DFT results

- PtGeSe [Pca2_1, #29]: rev-vdW-DF2 formation enthalpy -0.56 eV/atom
- Sr3Pd3Cd [Cmcm, #63]: phonons alone in r²SCAN, at 300 K conduction-electron mean free path at 300 K calculated with r2SCAN plus any correction for spin-orbit interaction 12.4 nm, ρph(300 K) from r2SCAN with any SOC correction 22.27 μΩ·cm
- MgSnP2 [I-42d], (100) surface: r²SCAN+rVV10 surface energy σ 0.97 J/m²
- Fe13Ti7O30 [P1, #1]: r²SCAN+U calculated direct band gap 0.78 eV
- Hf4N3 [R-3m, #166], spin-orbit: if heavy: Eliashberg theory (on r²SCAN's linear response, with PBEsol's spin-orbit correction) r2SCAN superconducting transition temperature from isotropic Eliashberg theory including any spin-orbit correction 3.0 K, anisotropic Eliashberg Tc (r2SCAN, with any spin-orbit correction) 3.6 K, EPC constant λ 0.56, logarithmic average phonon frequency ω_log 25.6 meV, electronic heat capacity coefficient calculated with r2SCAN, after any correction for spin-orbit interaction 7.67 mJ/(mol K²), London magnetic penetration depth of the defect-free crystal (r2SCAN plus any SOC correction) 59 nm
- SnS2 [P4_2/mnm, #136]: r2SCAN formation enthalpy -0.31 eV/atom; vs experiment: SnS2 (P-3m1): formation enthalpy = -36.7 kcal/mol (298 K)
- AlVO4 [P-1]: Boltzmann equation in r²SCAN+U fraction of the lattice thermal conductivity from wave-like tunneling at 300 K in r2SCAN with a Hubbard U correction 8.16 %, ratio of maximum to minimum directional lattice thermal conductivity at 300 K from the Boltzmann transport equation with r2SCAN+U 1.36, r2SCAN+U BTE phonon thermal conductivity κph in the direction of poorest heat conduction at 300 K 6.67 W/(m·K), mean fractional phonon linewidth ⟨Γ/ω⟩ at T = 300 K from r²SCAN+U 1.3 %, average lattice thermal conductivity at 300 K from the Boltzmann transport equation with r2SCAN+U 7.97 W/(m·K)
- NiGeO2 [P1, #1]: Boltzmann equation in r²SCAN+U wave-like tunneling fraction of the lattice thermal conductivity at 300 K from the Boltzmann transport equation with r2SCAN+U 12.83 %, mean fractional linewidth ⟨Γ/ω⟩ at T = 300 K from the r2SCAN+U phonon Boltzmann equation 5.10 %
- Ti3PtN [Cmcm, #63]: r2SCAN elastic shear modulus 97 GPa, modulus of elasticity in tension 251 GPa
- Ag3SbO4 [C222_1, #20]: r2SCAN net spin moment 0.00 μ_B/atom
- BaAu2SiSe4 [I222]: r²SCAN+rVV10 crystallographic density Dx 6.74 g/cm^3, signed distance to the hull of all other phases (positive above) 26 meV/atom, crystal binding energy relative to isolated atoms 4.03 eV/atom
- monoclinic Lu4Al2O9: r2SCAN calculated direct band gap 4.59 eV
- Pu2C3-type Th2C3: r2SCAN crystallographic density Dx 10.56 g/cm^3, signed distance to the hull of all other phases (positive above) 22 meV/atom, crystal binding energy relative to isolated atoms 7.32 eV/atom, electronic density of states at the Fermi level N(EF) 0.37 per eV per atom
- ordered In0.75Al0.25P [I-42m, #121]: HSE06 calculated VBM–CBM gap 1.99 eV; vs experiment: In0.75Al0.25P (alloy, P63mc): band gap = 2.05 eV (nanostructure, 300 K, cathodoluminescence)
- Mg2In2Se5 [P-3m1, #164]: HSE06 calculated direct band gap 1.45 eV
- SrLu2O4 [Cmcm, #63]: r2SCAN LTC in the direction of easiest heat flow at 300 K from the phonon Boltzmann equation at the r2SCAN level 12.42 W/(m·K), increase in κL from natural abundance to isotopically pure at 300 K in r2SCAN 0.2 %
- ScNbO4 [Cmcm], element: O: r²SCAN, with a core hole mean O 1s core-level binding energy from core-hole calculations 528.03 eV, range of O 1s core-level binding energies across sites 0.53 eV
- Sc2SnSb [R-3m, #166]: r²SCAN, for the best-conducting or the mean polarisation (remark: above a zero of ε1 at 1.68 eV that is too damped to count) lowest plasmon resonance energy (max-conductivity or avg. polarization) 14.94 eV
- CeMg2Si2-type BaPd2As2: r2SCAN frequency of the highest optical mode at q = 0 neglecting LO–TO splitting 216 1/cm, min. optical phonon freq. 74 1/cm, in-phase vibration frequency of Ba and its periodic replicas 73.5 1/cm
- Ta2Be3Zn [P6_3/mmc, #194], (10-10) slab: r²SCAN+rVV10 surface energy σ 2.94 J/m²
- Al5As3Se2S [Pmm2, #25], carriers: both: PBEsol, with HSE06's band energies μn from full matrix elements, maximum over axes 190 cm²/Vs, n-type weighted mobility μn(md*/m0)^(3/2) 75 cm²/Vs, electron momentum relaxation time 38 fs, abs(S) at ne = 10¹⁸ cm⁻³ (same model) 400 μV K⁻¹, acoustic phonon contribution to electron resistivity (to the nearest 5%) 15 %, conduction-band density-of-states mass from the HSE06 band structure 0.59 m₀
- Hf2Ni3P3 [Pnma, #62]: r2SCAN atomic volume 13.6 Å³/atom
- TaRu2Be [Fm-3m, #225]: r2SCAN formation enthalpy -0.41 eV/atom
- ZnCo2O4 [Fd-3m, #227]: derived from the Bethe-Salpeter equation (on r²SCAN's bands, from G0W0's gap), with any spin-orbit correction first bright exciton energy with spin-orbit correction 2.29 eV